Task: estimate the PBEsol result for a vanadium-for-Mg substitution (3-fold site) in low-pressure magnesium boron nitride (1/24 substitution) (remark: doubtful: the moment doesn't fit the electron count, so bands are partly filled on this k-mesh).
Answer: net spin magnetic moment per cell 2.867 Bohr magnetons and largest single-site spin moment (m_max) 1.680 Bohr magnetons

Task: estimate the r²SCAN result for neutral Siᵢ in Ni₂CoHf₂Si₄ (space group No. 156) (36-atom supercell, elemental reference states).
Answer: defect formation enthalpy ΔH_f -0.84 eV

Q: What does SOGGA give for a (100) film of Zr2Co2Sn (about 11 Å thick (on the ordered crystal's own axes))?
A: The electron work function is 3.47 eV.

Q: What does PBEsol give for the (010) facet of Cu₄Ru₂La₃ (space group No. 12) (slab thickness = 8.4 Å)?
A: The electron work function is 3.46 eV.

Task: estimate the PBEsol result for Al₄Mn₃ (space group No. 139).
Answer: a-axis lattice constant 2.934 Å and c 20.22 Å

Task: estimate the optB86b-vdW result for neutral V_Mg (next to 5 Al, 5 Mg and 2 Sr) in Al₅Mg₇Sr (space group No. 8) (26-atom supercell, elemental reference states) (remark: doubtful: it includes the strain energy of another functional's geometry).
Answer: defect formation enthalpy ΔH_f 0.83 eV

Task: estimate the SOGGA result for the (11-20) facet of AlInO₃ (space group No. 161) (slab thickness = 10.3 Å).
Answer: valence band maximum below the vacuum level 6.53 eV

Task: estimate the PBEsol result for Hg_Zn in AlZn₄Cu₄ (space group No. 139) (1/12 substitution).
Answer: DOS near E_F (about ±0.4 eV) 0.246 states/eV per atom

Task: estimate the HSE06 result for neutral As_Al (site 2 of 5) in Al₅NAs₄ (space group No. 8) (50-atom host supercell) (remark: doubtful).
Answer: computed occupied-unoccupied gap 0.400 eV

Task: estimate the r²SCAN result for the (010) facet of AuYSrSe₃ (space group No. 11) (slab thickness = 8.2 Å).
Answer: computed electronic band gap 2.28 eV

Q: What does r²SCAN give for the (11-20) facet of NiPtO₂ (space group No. 166) (slab thickness = 4.3 Å) (remark: not the ground state; doubtful: the cell isn't fully relaxed)?
A: The surface energy is 1.48 J/m^2.

Task: estimate the PET-OMat-S (machine-learned potential) result for the (110) facet of Au₄Mn₃ (space group No. 139) (slab thickness = 11.7 Å) (remark: not the ground state).
Answer: surface energy 0.87 J/m^2

Q: What does r²SCAN give for the (010) facet of ordered BaSe₀.₅Te₀.₅ (space group No. 59) (slab thickness = 6.8 Å)?
A: The computed minimum direct energy gap is 2.253 eV.

Q: What does r²SCAN give for the (11-20) facet of ordered Hf₀.₂₅Zr₀.₅Ti₀.₂₅N (space group No. 187) (slab thickness = 4.6 Å)?
A: The electron work function is 3.69 eV.

Task: estimate the HISS+SOC result for the (111) facet of antifluorite potassium hexabromoiridate(IV) (slab thickness = 11.7 Å).
Answer: computed electronic band gap 0.00 eV

Task: estimate the r²SCAN result for In substituting for Mg in MgSc2Au4Al (space group R-3m) (1 in 4).
Answer: a-axis lattice constant 4.681 Å, c 22.84 Å, average of the 8 shortest interatomic distances from the doping site 2.966 Å and relative change in mean atomic volume 0.526 %

Q: What does PBEsol give for In substituting for Ir (site 3 of 3) in RuIr3 (space group C2/m) (1 in 24)?
A: The ΔE_sub is 0.71 eV.

Q: What does r²SCAN+D3(BJ) give for a neutral Zr-on-Sc antisite (site 1 of 2) in Sc4ZrCu5 (space group P4/mmm) (40-atom cell)?
A: The DOS near E_F (about ±0.4 eV) is 0.782 states/eV per atom.

Q: What does rev-vdW-DF2+U+SOC give for pyrochlore gadolinium stannate (remark: doubtful)?
A: The largest single-site spin moment (m_max) is 6.801 Bohr magnetons and the largest magnitude of the atomic orbital moment μ_L is 0.009 Bohr magnetons.
Experimentally, it has an ordered moment of 6 μB (pyrochlore, for Gd, 0.1 K, powder neutron diffraction).

Task: estimate the LDA result for the (010) facet of ordered Sb₂Se₁.₅Te₁.₅ (space group No. 71) (slab thickness = 6.0 Å).
Answer: electron work function 4.28 eV

Q: What does r²SCAN give for EuKSiS₄ (space group No. 11)?
A: The DOS near E_F (about ±0.4 eV) is 0.421 states/eV per atom, the spin polarization near the Fermi level is 70.72 % and the largest single-site spin moment (m_max) is 6.197 Bohr magnetons.

Task: estimate the r²SCAN result for the (100) facet of SnIrBaGe (space group No. 129) (slab thickness = 6.3 Å).
Answer: electron work function 2.80 eV

Q: What does SevenNet-l3i5 (machine-learned potential) give for Fe₂BiScO₆ (space group No. 146)?
A: The Hill shear modulus is 58.17 GPa, the E_Hill is 152.9 GPa, the C11 is 248.2 GPa, the C12 is 128.9 GPa, the C13 is 85.77 GPa and the C33 is 172.6 GPa.

Task: estimate the HSEsol result for the (100) facet of InPt₂Ti₂ (space group No. 127) (slab thickness = 7.4 Å) (remark: doubtful: it includes the strain energy of another functional's geometry).
Answer: surface energy 2.18 J/m^2

Q: What does SOGGA11 give for Sc5PtPd2 (space group Fmmm)?
A: The DOS near E_F (about ±0.4 eV) is 1.098 states/eV per atom.

Task: estimate the v2-sregTM result for neutral V_Pb in Cd₂PbTe₃ (space group No. 31) (24-atom host supercell).
Answer: computed largest energy gap near the Fermi level 0.370 eV and computed occupied-unoccupied gap 0.000 eV

Q: What does r²SCAN give for CePt4B (space group P6/mmm)?
A: The DOS near E_F (about ±0.4 eV) is 0.685 states/eV per atom, the spin polarization near the Fermi level is 51.65 % and the largest single-site spin moment (m_max) is 0.909 Bohr magnetons.

Q: What does SG4 give for the (10-11) facet of BiSnAg (space group No. 166) (slab thickness = 11.5 Å) (remark: doubtful: it includes the strain energy of another functional's geometry)?
A: The surface energy is 0.50 J/m^2.

Task: estimate the PBEsol result for SnTiZr (space group No. 139).
Answer: cell volume per atom 20.3 Å³ per atom

Q: What does HSE06 give for the (111) facet of Zn₂Ni₆N (space group No. 225) (slab thickness = 12.5 Å)?
A: The electron work function is 5.25 eV.

Task: estimate the PBEsol result for AuSn2Sb (space group R3m) (remark: doubtful).
Answer: DOS near E_F (about ±0.4 eV) 0.525 states/eV per atom

Task: estimate the HSE06 result for neutral V_Ir (next to 2 Ir and 10 Ni) in Ni₅Ir₃ (space group No. 65) (32-atom host supercell).
Answer: DOS near E_F (about ±0.4 eV) 0.854 states/eV per atom